We ran r²SCAN+U on CaMo2O2(PO4)2 (C2/c, No. 15) and found that its first-order pressure coefficient of the electronic gap is -33.9 meV/GPa, its calculated bandgap volume deformation potential αV is 4.16 eV, its calculated direct band gap deformation potential ∂Eg,dir/∂ln V is 3.76 eV, its fractional change in magnetic moment per fractional change in volume is 0.16 and its bulk modulus is 123 GPa.
When C20H22Ag2F12O4S4 (P-1, No. 2) is calculated with r²SCAN+rVV10, the first-order pressure coefficient of the electronic gap is -103 meV/GPa, the calculated bandgap volume deformation potential αV is 1.34 eV, the calculated direct band gap deformation potential ∂Eg,dir/∂ln V is 1.23 eV and the bulk modulus is 13.0 GPa.
When BiPS4 (P21/c) is calculated with r²SCAN+rVV10, the first-order pressure coefficient of the electronic gap is -78.0 meV/GPa, the calculated bandgap volume deformation potential αV is 1.40 eV, the calculated direct band gap deformation potential ∂Eg,dir/∂ln V is 1.03 eV and the bulk modulus is 18.0 GPa.
We ran r²SCAN+U on MnIn2O5 (Pnma, No. 62) and found that its first-order pressure coefficient of the electronic gap is 22.9 meV/GPa, its calculated bandgap volume deformation potential αV is -4.35 eV, its calculated direct band gap deformation potential ∂Eg,dir/∂ln V is -4.35 eV, its fractional change in magnetic moment per fractional change in volume is 0.45 and its bulk modulus is 190 GPa.
We ran r²SCAN+rVV10 on K2HgGeSe4 (I-42m, No. 121) and found that its first-order pressure coefficient of the electronic gap is -50.2 meV/GPa, its calculated bandgap volume deformation potential αV is 1.32 eV, its calculated direct band gap deformation potential ∂Eg,dir/∂ln V is 1.75 eV and its bulk modulus is 26.4 GPa.
We ran DFT (r2SCAN) on Lu11Y5O24 (C2, No. 5) and found that its first-order pressure coefficient of the electronic gap is 18.9 meV/GPa, its calculated bandgap volume deformation potential αV is -3.02 eV, its calculated direct band gap deformation potential ∂Eg,dir/∂ln V is -3.02 eV and its bulk modulus is 160 GPa.
We ran DFT (r2SCAN) on PdS2O7 (P21/c, No. 14) and found that its first-order pressure coefficient of the electronic gap is -119 meV/GPa, its calculated bandgap volume deformation potential αV is 2.39 eV and its bulk modulus is 20.0 GPa.
When A-site-ordered perovskite LaCu3Cr4O12 is calculated with r²SCAN+U, the first-order pressure coefficient of the electronic gap is -3.2 meV/GPa, the calculated bandgap volume deformation potential αV is 0.71 eV, the fractional change in magnetic moment per fractional change in volume is 0.45 and the bulk modulus is 223 GPa.
We ran r²SCAN+rVV10 on C10H11BrN4 (P-1, No. 2) and found that its first-order pressure coefficient of the electronic gap is -114 meV/GPa, its calculated bandgap volume deformation potential αV is 1.37 eV, its calculated direct band gap deformation potential ∂Eg,dir/∂ln V is 1.07 eV and its bulk modulus is 12.0 GPa.
We ran r²SCAN+rVV10 on CsLuS2 (P63/mmc, No. 194) and found that its first-order pressure coefficient of the electronic gap is -46.8 meV/GPa, its calculated bandgap volume deformation potential αV is 2.33 eV and its bulk modulus is 49.9 GPa.
We ran r²SCAN+rVV10 on C10H6CaN4O4 (I41/amd) and found that its first-order pressure coefficient of the electronic gap is -40.4 meV/GPa, its calculated bandgap volume deformation potential αV is 1.21 eV, its calculated direct band gap deformation potential ∂Eg,dir/∂ln V is 1.22 eV and its bulk modulus is 30.0 GPa.
When pyrochlore Y2Ti2O7 (Fd-3m) is calculated with DFT (r2SCAN), the first-order pressure coefficient of the electronic gap is 13.1 meV/GPa, the calculated bandgap volume deformation potential αV is -2.67 eV, the calculated direct band gap deformation potential ∂Eg,dir/∂ln V is -2.07 eV and the bulk modulus is 204 GPa. Experimentally, it has a bulk modulus of 204 GPa (high-pressure X-ray diffraction).
We ran DFT (r2SCAN) on CsFe2As2 (I4/mmm) and found that its first-order pressure coefficient of the electronic gap is -52.9 meV/GPa, its calculated bandgap volume deformation potential αV is 1.86 eV, its calculated direct band gap deformation potential ∂Eg,dir/∂ln V is 1.12 eV, its fractional change in magnetic moment per fractional change in volume is 0.38 and its bulk modulus is 35.1 GPa.
We ran DFT (r2SCAN) on SrCuCrS3 (Cmcm, No. 63) and found that its first-order pressure coefficient of the electronic gap is 26.8 meV/GPa, its calculated bandgap volume deformation potential αV is -1.90 eV, its calculated direct band gap deformation potential ∂Eg,dir/∂ln V is -1.79 eV, its fractional change in magnetic moment per fractional change in volume is 0.37 and its bulk modulus is 70.8 GPa.
We ran r²SCAN+rVV10 on C11H15N3O3 (P21, No. 4) and found that its first-order pressure coefficient of the electronic gap is -59.9 meV/GPa, its calculated bandgap volume deformation potential αV is 0.69 eV, its calculated direct band gap deformation potential ∂Eg,dir/∂ln V is 0.75 eV and its bulk modulus is 11.5 GPa.
When La4C7 (P21/c, No. 14) is calculated with DFT (r2SCAN), the first-order pressure coefficient of the electronic gap is -5.2 meV/GPa, the calculated bandgap volume deformation potential αV is 0.51 eV, the calculated direct band gap deformation potential ∂Eg,dir/∂ln V is 0.11 eV and the bulk modulus is 96.4 GPa.
When CoRuAsO6 (P-31c, No. 163) is calculated with r²SCAN+U, the first-order pressure coefficient of the electronic gap is -15.9 meV/GPa, the calculated bandgap volume deformation potential αV is 2.29 eV, the calculated direct band gap deformation potential ∂Eg,dir/∂ln V is 2.39 eV, the fractional change in magnetic moment per fractional change in volume is 0.27 and the bulk modulus is 145 GPa.
When T′-phase La2CuO4 is calculated with DFT (r2SCAN), the first-order pressure coefficient of the electronic gap is 4.0 meV/GPa, the calculated bandgap volume deformation potential αV is -0.55 eV, the calculated direct band gap deformation potential ∂Eg,dir/∂ln V is -0.05 eV, the fractional change in magnetic moment per fractional change in volume is 0.12 and the bulk modulus is 138 GPa. In experiments on La2CuO4 (orthorhombic, Cmce), the bulk modulus is 135 GPa (powder, neutron diffraction).
We ran DFT (r2SCAN) on Sr2CuO2Cl (R-3m) and found that its first-order pressure coefficient of the electronic gap is 55.8 meV/GPa, its calculated bandgap volume deformation potential αV is -3.11 eV, its calculated direct band gap deformation potential ∂Eg,dir/∂ln V is 0.13 eV and its bulk modulus is 55.7 GPa.
When Cr2VO5 (I41/amd, No. 141) is calculated with r²SCAN+U, the first-order pressure coefficient of the electronic gap is -4.5 meV/GPa, the calculated bandgap volume deformation potential αV is 0.79 eV, the calculated direct band gap deformation potential ∂Eg,dir/∂ln V is 0.79 eV, the fractional change in magnetic moment per fractional change in volume is 0.24 and the bulk modulus is 176 GPa.
We ran DFT (r2SCAN) on CuCd2(PO4)2 (P-1) and found that its first-order pressure coefficient of the electronic gap is 8.5 meV/GPa, its calculated bandgap volume deformation potential αV is -0.65 eV, its calculated direct band gap deformation potential ∂Eg,dir/∂ln V is -0.88 eV, its fractional change in magnetic moment per fractional change in volume is 0.07 and its bulk modulus is 76.6 GPa.
When Ca2TaMoO6 (P21/c, No. 14) is calculated with r²SCAN+U, the first-order pressure coefficient of the electronic gap is -11.4 meV/GPa, the calculated bandgap volume deformation potential αV is 1.98 eV, the calculated direct band gap deformation potential ∂Eg,dir/∂ln V is 1.37 eV, the fractional change in magnetic moment per fractional change in volume is 0.15 and the bulk modulus is 174 GPa.
When BaPO3F (P21/c) is calculated with DFT (r2SCAN), the first-order pressure coefficient of the electronic gap is 86.9 meV/GPa, the calculated bandgap volume deformation potential αV is -4.69 eV, the calculated direct band gap deformation potential ∂Eg,dir/∂ln V is -4.63 eV and the bulk modulus is 54.0 GPa.
When usovite-type Ba2CaCuV2F14 is calculated with r²SCAN+U, the first-order pressure coefficient of the electronic gap is 20.4 meV/GPa, the calculated bandgap volume deformation potential αV is -1.16 eV, the calculated direct band gap deformation potential ∂Eg,dir/∂ln V is -1.16 eV, the fractional change in magnetic moment per fractional change in volume is 0.01 and the bulk modulus is 57.0 GPa.
When Sr2RuH6 (Fm-3m) is calculated with DFT (r2SCAN), the first-order pressure coefficient of the electronic gap is 14.6 meV/GPa, the calculated bandgap volume deformation potential αV is -0.77 eV, the calculated direct band gap deformation potential ∂Eg,dir/∂ln V is -1.33 eV and the bulk modulus is 52.6 GPa.
We ran r²SCAN+rVV10 on ordered AuInSe1.5S0.5 (C2, No. 5) and found that its first-order pressure coefficient of the electronic gap is -66.3 meV/GPa, its calculated bandgap volume deformation potential αV is 2.00 eV, its calculated direct band gap deformation potential ∂Eg,dir/∂ln V is 1.32 eV and its bulk modulus is 30.1 GPa.
When Pb8O5(PO4)2 (C2/m, No. 12) is calculated with r²SCAN+rVV10, the first-order pressure coefficient of the electronic gap is -17.3 meV/GPa, the calculated bandgap volume deformation potential αV is 0.78 eV, the calculated direct band gap deformation potential ∂Eg,dir/∂ln V is 0.41 eV and the bulk modulus is 45.2 GPa.
When NaB15 (I212121, No. 24) is calculated with DFT (r2SCAN), the first-order pressure coefficient of the electronic gap is -0.4 meV/GPa, the calculated bandgap volume deformation potential αV is 0.08 eV, the calculated direct band gap deformation potential ∂Eg,dir/∂ln V is -0.62 eV and the bulk modulus is 201 GPa.
When Bi2ZnO6 (P-31m, No. 162) is calculated with DFT (r2SCAN), the first-order pressure coefficient of the electronic gap is 18.3 meV/GPa, the calculated bandgap volume deformation potential αV is -2.08 eV, the calculated direct band gap deformation potential ∂Eg,dir/∂ln V is -1.70 eV and the bulk modulus is 113 GPa.
When KFeP2O7 (P21/c) is calculated with r²SCAN+U, the first-order pressure coefficient of the electronic gap is 30.6 meV/GPa, the calculated bandgap volume deformation potential αV is -1.68 eV, the calculated direct band gap deformation potential ∂Eg,dir/∂ln V is -1.52 eV, the fractional change in magnetic moment per fractional change in volume is 0.00 and the bulk modulus is 55.0 GPa.
When Y5AgS8 (I-4, No. 82) is calculated with DFT (r2SCAN), the first-order pressure coefficient of the electronic gap is -41.3 meV/GPa, the calculated bandgap volume deformation potential αV is 2.67 eV and the bulk modulus is 64.8 GPa.
When itsiite (Ba2CaSi4B2O14) is calculated with DFT (r2SCAN), the first-order pressure coefficient of the electronic gap is 52.8 meV/GPa, the calculated bandgap volume deformation potential αV is -4.94 eV, the calculated direct band gap deformation potential ∂Eg,dir/∂ln V is -5.26 eV and the bulk modulus is 93.5 GPa.